Simulation summary

YAlO3 in P21/m was studied in DFT-PBEsol, where its formation energy from the elements equals -3.39 eV/atom. Measurements on YAlO3 (perovskite, Pnma) find a formation enthalpy of -1813.4 kJ/mol (298 K).
HgCu2Br3I in P1 was studied in hybrid DFT (HSE06), where its formation energy from the elements equals -0.56 eV/atom.
Within DFT (r2SCAN), Mg4Ba3O7 in Immm is found to have a density of 4.413 g/cm³, a nearest-neighbor distance averaged over all atoms of 2.160 Å, a unit-cell edge length a of 3.535 Å, a lattice parameter b of 4.657 Å, a lattice parameter c of 28.40 Å and a mean Mg-site bond distance (CN = 6) of 2.385 Å.
Cs4TlBr5 in I4 (+1% biaxial strain in the (001) plane) was studied in DFT-PBEsol, where its minimum optical phonon frequency ω_min at the Γ point (imaginary modes negative) equals 29.72 cm-1, its average electronic part of the relative permittivity equals 2.948, its n_∞ (orientational average) equals 1.717 and its double refraction (n_e − n_o) equals 0.003.
BaHfBi2 in R-3m (-1% biaxial strain in the (0001) plane) was studied in DFT-PBEsol (remark: without LO-TO splitting), where its highest optical phonon frequency at Γ equals 127 cm-1.
Al2RhRu2Ti in Cmmm (uniaxially strained by +2.4% along [010]) was studied in r2SCAN+SOC, where its volume per atom equals 13.8 Å3/atom.
Within DFT (LDA), B2 rhodium aluminide ((111)-plane biaxial strain: +1%) is found to have a theoretical bandgap of 0.00 eV.
VNbZrN3 in P-3m1 was studied in DFT-PBEsol, where its volume per atom equals 10.2 Å3/atom.
Within LDA (VWN), VCuPd2 in P4/mmm is found to have an average DOS within approximately ±0.4 eV of the Fermi level of 0.874 states/eV per atom.
Within DFT (r2SCAN), Al2PAs in P-4m2 (at 1 GPa) is found to have a unit-cell edge length a of 3.926 Å, a lattice parameter c of 5.550 Å, a density of 3.104 g/cm³, a nearest-neighbor distance averaged over all atoms of 2.391 Å, a shortest center-to-vertex distance in the P coordination polyhedron of 2.377 Å and a maximum distance from P to its first-shell neighbors of 2.377 Å.
L10 MnIr in P4/mmm was studied in mBEEF, where its volume per atom equals 13.1 Å3/atom. Measurements on it find a volume of 13.53 Å³/atom (diffraction).
Ag2PtNiO4 in P2/m (uniaxially strained by -1.5% along [010]) was studied in hybrid DFT (HSE06), where its maximum distance from Ni to its first-shell neighbors equals 1.880 Å and its average strain perpendicular to the loading direction equals 0.337 %.
Within PET-OMat-S (machine-learned potential), CaTiAu2Ge in I-4m2 is found to have a stiffness matrix element C44 of 32.17 GPa, an isotropic Poisson ratio (VRH) of 0.344, a longitudinal sound velocity v_l (polycrystalline) of 3.770 km s⁻¹, a shear sound speed (polycrystalline) of 1.838 km s⁻¹ and a Debye temperature from elastic constants of 224.5 K.
Within rVV10, Sn4TeS5 in Cm (remark: doubtful: the cell and its end members may not have kept one structure) is found to have a mixing energy relative to Sn2Te3 and Sn2S3 in the P-3m1 structure of 7.078 meV/atom.
Within r2SCAN+SOC, Mg6Cu2Pd in P-3m1 is found to have a volume per atom of 17.4 Å3/atom.
BiHgKBr3Cl3 in P1 was studied in DFT-PBEsol (remark: doubtful: it relaxed to a cell whose proportions differ from the given one's by over 8%), where its formation energy from the elements equals -1.08 eV/atom.
CuPtY2 in Amm2 (lattice parameters set to La2PtCu values) was studied in DFT (r2SCAN), where its average DOS within approximately ±0.2 eV of the Fermi level equals 0.699 states/eV per atom and its average electron speed at the Fermi level equals 3.774 10⁵ m/s.
HgSnCs2Cl6 in R-3 was studied in DFT (r2SCAN), where its theoretical bandgap equals 0.78 eV.
Within MACE-MPA-0 (machine-learned potential), LiPd2H in Fd-3m is found to have a Voigt–Reuss–Hill shear modulus of 6.11 GPa, an isotropic Young's modulus in the Voigt–Reuss–Hill (VRH) scheme of 17.74 GPa, a stiffness matrix element C11 of 70.30 GPa, a stiffness matrix element C12 of 57.86 GPa, a stiffness matrix element C44 of 6.03 GPa and an isotropic Poisson ratio (VRH) of 0.452.
Within PET-MAD-S 1.6 (machine-learned potential), Sn2CuAs3 in Cc is found to have a formation energy from the elements of -0.08 eV/atom.
Mo2WSe2Te4 in P-6m2 was studied in optB88-vdW (remark: doubtful: it includes the strain energy of another functional's geometry), where its formation energy from the elements equals -0.26 eV/atom.
TaVSn2 in I4mm was studied in MS-B86bl, where its formation energy from the elements equals -0.01 eV/atom.
IrHfLiGe in F-43m was studied in DFT-PBEsol, where its bulk modulus B_0 equals 166 GPa.
Within DFT-PBEsol, ScInCu2O4 in P-3m1 (1 + 1 superlattice) is found to have a volume per atom of 13.1 Å3/atom.